Simulation summary

1. zinc-blende HgS: SevenNet-0+D3(BJ) (machine-learned potential) compression modulus 53 GPa [observed: HgS (cinnabar, P3121): bulk modulus 19.4 GPa (powder, compressibility data)]
2. SnO (space group #225): GGA-PBE compression modulus 93 GPa [observed: SnO (P4/nmm): bulk modulus 35 GPa (powder, energy-dispersive X-ray diffraction under pressure)]